Computed values

| Formula | Symmetry | Method | Remark | Result | expt. |
|---|---|---|---|---|---|
| NaLiSb2Te4 | R-3m | r²SCAN | without LO-TO splitting | highest phonon wavenumber at q = 0 (without LO–TO splitting) 237 cm-1 | - |
| cesium thallium iodide CsTl3I4 | Pm-3m | r²SCAN+rVV10 | - | magnetic moment 0.00 Bohr magnetons per atom | - |
| Na5(HPO4)(PO4) | Cm | HSE | - | calculated VBM–CBM gap 5.61 eV | - |
| barium hafnium titanium oxide Ba4Hf3TiO12 | Im-3m | r²SCAN | without LO-TO splitting | highest phonon wavenumber at q = 0 (without LO–TO splitting) 803 cm-1 | - |
| shandite-type Rh3Pb2S2 | - | isotropic Eliashberg theory in PBEsol | - | superconducting transition temperature from isotropic Eliashberg theory 0.4 K | - |
| Ba5Nb2Pd4 intermetallic | P4/mmm | GGA-PBEsol | - | E_f -0.17 eV atom⁻¹ | - |
| Rb4ZrTe3Se | Pnma | r²SCAN | - | E_f -1.34 eV atom⁻¹ | - |
| Bi2ZnPdO6 | P21/c | r²SCAN, of the electrons alone, at long wavelengths | - | refractive index 2.970; optical anisotropy Δn 0.323 | - |
| (BrCl)2(BrF3) | P1 | an independent-particle absorption spectrum (r²SCAN+rVV10, shifted to HSE06's gap) | - | optical anisotropy Δn (589 nm) 0.954; n(589 nm) 2.08; calculated absorption onset offset E_onset − Eg 0.08 eV | - |
| Ag2HF3 | P-1 | r²SCAN | - | volumetric mass density 6.02 g/cc; decomposition energy (negative if stable) 34 meV per atom; E_coh per atom 3.10 eV atom⁻¹ | - |
| pekovite (SrSi2B2O8) | - | r²SCAN+rVV10 | - | average volume per atom 10.9 A^3/atom | volume = 11.08 Å³/atom (diffraction) |
| Li2CdSiO4 | Pmn21 | r²SCAN | - | low-frequency dielectric constant 6.9 | - |
| BaSiB2O6 | P1 | HSE | - | calculated min. direct gap 7.70 eV | - |
| Li9Hg intermetallic | R-3m | GGA-PBEsol | - | E_f -0.12 eV atom⁻¹ | - |
| potassium actinium niobium oxide KAcNb2O7 | Cc | r²SCAN | - | volumetric mass density 6.16 g/cc; E_coh per atom 6.48 eV atom⁻¹ | - |
| Sb4O5Br2 | P21/c | r²SCAN with independent particles and HSE06's gap, at long wavelengths | - | IPA birefringence Δn(0) in the static limit 0.110; n(0) (IPA) 2.20 | - |